Calculated properties

Crystal, Space group, Case, Theory, Remark, Result, observed
MoW6, "R-3, no. 148", "(11-20)-oriented surface, 11.9 Å thick film", MS2, -, WF 4.50 eV, -
rock-salt ScSb, Fm-3m, -, LDA, -, mean atomic volume 23.6 Å³ per atom, volume 24.87 Å³/atom (diffraction)
AlIn2Sb3, "I-4m2, no. 119", "point defect Sb_In (q = 0), supercell size: 30 atoms, reference: pure elements", PBE, doubtful: it includes the strain energy of another functional's geometry, defect formation enthalpy ΔHf 1.56 eV, -
InGaAsSb, "Pmm2, no. 25", -, PBE, -, lattice parameter along the a axis 4.362 Å; b-axis lattice constant 4.399 Å; unit-cell parameter c 6.227 Å, -
Hf2TiC3, I4/mmm, "B substituting for C (next to 5 Hf and 1 Ti), 1 in 15", r2SCAN+D3(BJ), -, N(E) within ~0.4 eV of EF 0.162 states/eV per atom, -
RuWO4, "Cmmm, no. 65", "(100)-oriented surface, 13.5 Å thick film", PBE, doubtful: it includes the strain energy of another functional's geometry, surface energy 1.20 J/m², -
Zn2SSe, "P3m1, no. 156", "(11-20)-oriented surface, 5.9 Å thick film", RPBE, doubtful: it includes the strain energy of another functional's geometry, surface energy 0.22 J/m², -
Zn4Te3S, "P-43m, no. 215", -, Stillinger-Weber (force field), -, highest Γ-point phonon frequency of the simulation cell 406.4 1/cm; enthalpy of mixing ΔH_mix from the F-43m end members ZnTe and ZnS 27.16 meV/atom, -
In4BrClI2, Cm, -, PBE, -, calculated bandgap energy 0.96 eV, -
hexagonal SnTi3, -, "(0001)-oriented surface, 7.0 Å thick film", LDA, -, WF 4.48 eV, -
MnCoNi6, P4/mmm, "neutral N interstitial, 32-atom cell", r2SCAN, -, N(E) within ~0.4 eV of EF 0.811 states/eV per atom; spin polarisation in the vicinity of the Fermi level -59.47 %; total magnetic moment per cell 37.2 μB; max. atomic spin moment ms 3.593 μB, -
TiSn2S6, C2/m, "sheet, 1 layer", PET-MAD-S 1.6+D3(BJ) (machine-learned potential), -, cleavage energy Ecl 0.34 J/m², -
MgSiO3, "C2/m, no. 12", "(100)-oriented surface, 12.3 Å thick film", vdW-DF, doubtful: it includes the strain energy of another functional's geometry, surface energy 0.41 J/m², -
TaTiC, "Imma, no. 74", "point defect Sc_Ta, 6.25% Sc-doped", PBEsol, -, N(E) within ~0.4 eV of EF 0.625 states/eV per atom, -
Mo, -, "(110)-oriented surface, 6.6 Å thick film", PBEsol, -, surface energy 3.26 J/m², "Mo (bcc, Im-3m): mean surface energy 2.2 J/m²"
1T-SnSSe, -, "free-standing 2D crystal, N = 3 layers", LDA, -, cleavage energy Ecl 0.20 J/m², -
Zn4SeS3, "P-43m, no. 215", -, rev-vdW-DF2, -, highest Γ-point phonon frequency of the simulation cell 304.8 1/cm; enthalpy of mixing ΔH_mix from the F-43m end members ZnS and ZnSe 4.600 meV/atom, -
Al2InBP4, "P3m1, no. 156", "(11-20)-oriented surface, 3.8 Å thick film", PBEsol+D3, doubtful: it includes the strain energy of another functional's geometry, surface energy 0.59 J/m², -
InAlPSb, R3m, "neutral Al vacancy, 28-atom cell", r2SCAN, -, calculated gap between the highest occupied and lowest unoccupied levels 0.000 eV, -
TiSiC2, "P3m1, no. 156", -, PET-OMat-S (machine-learned potential), -, B0 175 GPa, -
MoWSi4, "C2/m, no. 12", "(100)-oriented surface, 7.8 Å thick film", LDA, -, surface energy 2.73 J/m², -
Li3NaH4, "Pm-3m, no. 221", -, r2SCAN, doubtful, harmonic average of the effective mass of holes over crystal directions 0.726 m0, -
Pd6Rb3KTe8, "C2, no. 5", -, WC, -, harmonic average of the effective mass of holes over crystal directions 0.746 m0, -
chalcopyrite InCuSe2, -, "point defect Vac_Cu (q = 0), supercell size: 32 atoms, reference: pure elements", MACE-MPA-0+D3(BJ) (machine-learned potential), -, defect formation enthalpy ΔHf 0.02 eV, -
In6PAs3Sb2, P3m1, "neutral As-on-In antisite (site 1 of 6), 36-atom cell", LDA, -, N(E) within ~0.4 eV of EF 0.497 states/eV per atom, -
InYAl2N4, P3m1, "(11-20) surface, 5.1 Å film", PBE0@PBE, -, IP 5.33 eV, -
MgHg2STe2, "Imm2, no. 44", "(100)-oriented surface, 4.5 Å thick film", PBEsol, -, average nearest-neighbor distance ⟨dNN⟩ 2.586 Å; film thickness t from the outermost nuclear positions 4.144 Å; closest atom–atom distance 2.369 Å, -
half-Heusler FeTaSb, "F-43m, no. 216", -, PBE, -, calculated min. direct gap 1.484 eV, -
SnMgN2, "R3m, no. 160", "(11-20)-oriented surface, 6.8 Å thick film", HSE06, -, E_vac − E_CBM 4.45 eV, -
Zn2SiGeN4, "Pc, no. 7", -, PET-MAD-S 1.6 (machine-learned potential), -, B0 190 GPa, -
C40 VSi2, P6222, "(0001) surface, 8.5 Å film", RPBE, -, N(E) within ~0.2 eV of EF 0.540 states/eV per atom; spin polarisation in the vicinity of the Fermi level -11.27 %; max. atomic spin moment ms 1.141 μB, -
MnAs, "Pnma, no. 62", "(100)-oriented surface, 10.8 Å thick film", PBE, -, WF 4.78 eV, -